First-principles data

HfTi3 (#47)
functional: PBE
calculated band gap: 0.0 eV

CuSn4 (#68)
functional: AM05
calculated band gap: 0.0 eV

B2 RhIn
functional: WC
calculated band gap: 0.0 eV

In2ScAlAs4 (#156)
functional: PBEsol
calculated band gap: 0.5 eV

SnTe5, freestanding sheet
functional: PBE
calculated band gap: 0.0 eV

BiSbTe3 (#160), freestanding sheet, 2 layers thick
functional: HSE06
calculated band gap: 0.7 eV

ScCl3 (#148), freestanding sheet, 3 layers thick
functional: vdW-DF-C09
calculated band gap: 3.7 eV

AuBe(001) slab (#198), 4.7 Å thick layer
functional: PBEsol
calculated band gap: 0.0 eV
measured: bulk AuBe (P213): band gap = 0 eV (a metal, no gap)

rosiaite (PbSb2O6), (11-20) surface plane, 10.8 Å thick layer
functional: WC
calculated band gap: 2.2 eV
measured: PbSb2O6 (P-31m): optical gap = 3.54 eV (taking the edge as indirect, at an unstated temperature, by diffuse reflectance, on a powder)

BN (#187), freestanding sheet, 1L
functional: HSE06
calculated band gap: 5.7 eV
measured: BN (P-6m2): optical gap = 6.15 eV (nanostructure, 1 layer, 4 K, deep-UV reflectance contrast)

In3Ga2PAs4(11-20) slab (#160), 8.4 Å thick layer
functional: vdW-DF
calculated band gap: 1.0 eV

GaBP2(11-20) slab (#156), 5.3 Å thick layer
functional: WC
remark: doubtful: the gap is so narrow that the bands may be crossed or inverted
calculated band gap: 0.1 eV